| Crystal | Symmetry | Case | Functional | Theoretical energy gap [eV] | observed |
|---|---|---|---|---|---|
| hexagonal KCuP | P6_3/mmc | - | HSE06 hybrid DFT | 0.0 | - |
| In4P3As | P-4m2 | - | HSE06@PBE | 1.1 | - |
| beta-carborundum | - | ε_biax = +4.5% in the (110) plane, all other strains zero | RPBE | 1.2 | unstrained SiC (F-43m): band gap = 2.3 eV |
| Ca4SO3 | Pm-3m | - | revPBE+D3(BJ) | 2.9 | - |
| rock-salt yttrium monoselenide | - | - | GGA-PBEsol | 0.0 | band gap = 0 eV (a metal, no gap) |
| rhombohedral sodium azide | R-3m | - | HSE06@PBE | 5.3 | - |
| cubic perovskite cesium cadmium trichloride | - | - | WC | 1.6 | CsCdCl3 (P63/mmc): optical gap = 4.75 eV (optical absorption) |
| lithium niobite (LiNbO2) | - | under biaxial strain of +1.5% in the (0001) plane | WC | 1.6 | - |
| trigonal IrRhPt2 | P3m1 | - | GGA-PBEsol | 0.0 | - |
| vacancy-ordered double perovskite Cs2GeCl6 | Fm-3m | on the lattice of Cs2SnCl6 | GLLB-SC | 4.4 | - |
| tetragonal NbTa3 | P4/mmm | with the lattice vectors of NbMo3 | DFT-LDA | 0.0 | - |
| β-lutetium orthoborate | - | - | HSE06@PBE | 7.1 | - |
| rhombohedral ScInN2 | R-3m | - | HSE06 hybrid DFT | 3.1 | - |
| Sr3NBi | Pm-3m | - | GW (G0W0@PBE) | 0.5 | optical gap = 0.89 eV (at an unstated temperature, by diffuse reflectance, on a powder) |
| antiperovskite Lu3InN | - | - | optB88-vdW | 0.0 | - |
| cubic NaAlSi | F-43m | - | PBEsol+D3(BJ) | 0.3 | NaAlSi (P4/nmm): band gap = 0 eV (a metal, no gap) |